orthorhombic TaTi3Au2 (space group #38); r²SCAN (remark: without LO-TO splitting); highest zone-center phonon frequency 290 cm-1
cubic YCuPdIn (space group #216), in the YPtPdIn lattice; HSE06 (remark: without LO-TO splitting); highest zone-center phonon frequency 172 cm-1
monoclinic NaHClBr (space group #8), +1.5% equibiaxial strain in (100), other strain components zero; r²SCAN (remark: doubtful: two programs disagree under PBEsol; without LO-TO splitting); highest zone-center phonon frequency 1476 cm-1
Be2Cd2Se3S (space group Cm); r²SCAN+D3(BJ) (remark: without LO-TO splitting); highest zone-center phonon frequency 514 cm-1
AlGaAsSb (space group Cc); r²SCAN (remark: without LO-TO splitting); highest zone-center phonon frequency 346 cm-1
orthorhombic Rb3CuI2 (space group #71), +1.5% equibiaxial strain in (001), other strain components zero; r²SCAN (remark: without LO-TO splitting); highest zone-center phonon frequency 76 cm-1
tetragonal NiGa2Se4 (space group #111); PBEsol (remark: without LO-TO splitting); highest zone-center phonon frequency 262 cm-1
rhombohedral Fe2Ni2In (space group #166); r²SCAN (remark: without LO-TO splitting); highest zone-center phonon frequency 242 cm-1
CaO, ε_[110] = +0.8%, uniaxial; PBEsol (remark: without LO-TO splitting); highest zone-center phonon frequency 281 cm-1; vs observed: unstrained CaO (Fm-3m): highest zone-centre phonon = 311 cm⁻¹
L12 Pd3Cu; PBEsol (remark: without LO-TO splitting); highest zone-center phonon frequency 238 cm-1
LiMgHgAs (space group F-43m); WC (remark: without LO-TO splitting); highest zone-center phonon frequency 258 cm-1
rhombohedral Ba2LaTaS6 (space group #148); r²SCAN (remark: without LO-TO splitting); highest zone-center phonon frequency 423 cm-1
tetragonal Co2TaSi2 (space group #139); PET-OMat-S (machine-learned potential) (remark: without LO-TO splitting); highest zone-center phonon frequency 542 cm-1
monoclinic SeOF2 (space group #11), at 3 GPa; rVV10 (remark: without LO-TO splitting); highest zone-center phonon frequency 965 cm-1
tetragonal HgAl2Se4 (space group #111); PET-OMat-S (machine-learned potential) (remark: without LO-TO splitting); highest zone-center phonon frequency 380 cm-1
RaPbSeO6 (space group P312), on the lattice of RaPbTeO6; r²SCAN (remark: without LO-TO splitting); highest zone-center phonon frequency 631 cm-1
orthorhombic LaLuNiCu (space group #38); PBEsol (remark: without LO-TO splitting); highest zone-center phonon frequency 167 cm-1
TiAu4 (space group I4/m), +2.4% biaxial strain in the (110) plane; PBEsol (remark: without LO-TO splitting); highest zone-center phonon frequency 206 cm-1
monoclinic InVO4 (space group #12); r²SCAN+D3(BJ) (remark: without LO-TO splitting); highest zone-center phonon frequency 981 cm-1; vs observed: InVO4 (Cmcm): highest zone-centre phonon = 918 cm⁻¹ (Raman)
rhombohedral HgAl4As4Se (space group #160), in the HgGa4As4Se lattice; HSE06 (remark: without LO-TO splitting); highest zone-center phonon frequency 395 cm-1
trigonal RbScGeCl6 (space group #149), -2.25% equibiaxial strain in (10-10), other strain components zero; MACE-MPA-0 (machine-learned potential) (remark: without LO-TO splitting); highest zone-center phonon frequency 289 cm-1
Sr3PdAs4 (space group Immm), +2.4% biaxial strain in the (001) plane; PBEsol (remark: without LO-TO splitting); highest zone-center phonon frequency 229 cm-1
BaAu2GaGe (space group I-4m2), -1.5% biaxial strain in the (110) plane; PBEsol (remark: without LO-TO splitting); highest zone-center phonon frequency 178 cm-1
NaO (space group P63/mmc); PBEsol (remark: without LO-TO splitting); highest zone-center phonon frequency 783 cm-1; vs observed: NaO (P-62m): highest zone-centre phonon = 794 cm⁻¹ (powder, Raman)
tetragonal Mg2TaPt3 (space group #123); MACE-MPA-0 (machine-learned potential) (remark: without LO-TO splitting); highest zone-center phonon frequency 278 cm-1
rhombohedral In2Ga5Sb7 (space group #160); r²SCAN (remark: without LO-TO splitting); highest zone-center phonon frequency 219 cm-1
tetragonal PdAuCu (space group #107); PBEsol (remark: without LO-TO splitting); highest zone-center phonon frequency 217 cm-1
hexagonal Ni6AgSb (space group #187); PBEsol (remark: without LO-TO splitting); highest zone-center phonon frequency 274 cm-1
monoclinic RbAgTl2BrCl3 (space group #6); PET-OMAD-S (machine-learned potential) (remark: without LO-TO splitting); highest zone-center phonon frequency 204 cm-1
orthorhombic Y2ScInN4 (space group #65), at 8 GPa; r²SCAN (remark: without LO-TO splitting); highest zone-center phonon frequency 663 cm-1
Sn2Pb3S3Se2 (space group R-3m); r²SCAN (remark: without LO-TO splitting); highest zone-center phonon frequency 225 cm-1
orthorhombic MgZn3Se3Te (space group #38), +3% equibiaxial strain in (001); PBEsol (remark: without LO-TO splitting); highest zone-center phonon frequency 273 cm-1